{"formula": "Cs3AgMoWO8", "sg": "P3m1", "xc": "r²SCAN", "remark": "without LO-TO splitting", "maximum zone-center phonon frequency (no LO-TO splitting) [1/cm]": 936}
{"formula": "AlBN2", "sg": "Pm", "case": "+2% uniaxial strain along [100]", "xc": "LDA", "remark": "without LO-TO splitting", "maximum zone-center phonon frequency (no LO-TO splitting) [1/cm]": 1402}
{"formula": "MnAl", "sg": "Pm-3m", "case": "+1% biaxial strain in the (111) plane", "xc": "LDA", "remark": "without LO-TO splitting", "maximum zone-center phonon frequency (no LO-TO splitting) [1/cm]": 359}
{"formula": "YSi2", "sg": "P6/mmm", "case": "[1-100] axis strained by +3.6%, remaining dimensions unchanged", "xc": "r²SCAN", "remark": "without LO-TO splitting", "maximum zone-center phonon frequency (no LO-TO splitting) [1/cm]": 365}
{"formula": "RuTi3", "sg": "Pm-3n", "xc": "LDA", "remark": "without LO-TO splitting", "maximum zone-center phonon frequency (no LO-TO splitting) [1/cm]": 324}
{"formula": "2H-WSe2", "case": "under +2.4% shear between [11-20] and [1-100]", "xc": "rVV10", "remark": "without LO-TO splitting", "maximum zone-center phonon frequency (no LO-TO splitting) [1/cm]": 289, "observed": "unstrained WSe2 (P63/mmc): highest zone-centre phonon = 310 cm⁻¹ (resonant Raman scattering)"}
{"formula": "NbScO4", "sg": "C2/m", "case": "ε_biax = +1.6% in the (001) plane", "xc": "r²SCAN", "remark": "without LO-TO splitting", "maximum zone-center phonon frequency (no LO-TO splitting) [1/cm]": 859}
{"formula": "AlCa4As", "sg": "P4/mmm", "xc": "PBEsol", "remark": "without LO-TO splitting", "maximum zone-center phonon frequency (no LO-TO splitting) [1/cm]": 234}